Simulation summary

1. tetragonal CrPt₉Cu₂ (P4/mmm): r²SCAN magnetic moment 0.30 μB per atom
2. defect chalcopyrite CoGa₂S₄, spins up-up-down: LDA+U magnetic moment 0.14 μB per atom
3. tetragonal SrRuO₃ (I4/mcm): BEEF-vdW magnetic moment 0.40 μB per atom; vs measured: SrRuO3 (Pnma): net moment = 0.324 μB/atom (roughly, extrapolated to 0 K, by SQUID magnetometry, on a single crystal)
4. orthorhombic Pt₂Ni₃CoAl₆ (Amm2): GGA-PBEsol magnetic moment 0.03 μB per atom
5. tetragonal Sc₃CoAg₂ (P4/mmm): LAK magnetic moment 0.07 μB per atom
6. V3Fe2Co3 (Pm), on the lattice of Mn3Fe2Co3: GGA-PBEsol magnetic moment 0.00 μB per atom
7. tetragonal PrAgAl₃ (I4mm), -0.75% biaxial strain in the (100) plane: HSE magnetic moment 0.41 μB per atom
8. tetragonal Ni₃Cu (I4/mmm): HSE (remark: doubtful: the run may have ended in a false, metastable or unconverged electronic or spin state) magnetic moment 0.53 μB per atom
9. tetragonal Co₃Al₂ (P4/mmm), +1.5% biaxial strain in the (001) plane, other dimensions held: GGA-PBEsol magnetic moment 0.40 μB per atom
10. cubic NbRuCoGa (F4̄3m): MS-PBEl magnetic moment 0.25 μB per atom
11. trigonal Mo₂Co₃ (P3m1), at 12 GPa: GGA-PBEsol (remark: doubtful) magnetic moment 0.41 μB per atom
12. tetragonal RbLi₂CrO₄ (I4̄2m), spins ferromagnetic: v2-sregTM magnetic moment 0.12 μB per atom